Computed values

Compound  Space group  Case  experimental value  Method  Result
ZrBeSi  P-6m2  -  -  r²SCAN  E_form -0.78 eV/atom
monoclinic Cu2(OH)3Cl  P2_1/m  -  -  r²SCAN+rVV10  shear modulus 25 GPa; E-modulus 63 GPa
KYPt2As2  P63/mmc  -  -  r²SCAN  atomic volume 23.4 Å³/atom
orthorhombic B2O3  Fdd2  compare: structure  B2O3 (P3121): volume 9.05 Å³/atom (diffraction); B2O3 (α (hexagonal), P3121): formation enthalpy -1272.8 kJ/mol (single crystal)  PBE  equilibrium volume V_0 (GGA-PBE) 13.63 Å³/atom; formation energy ΔE_f at the Perdew–Burke–Ernzerhof level -2.363 eV/atom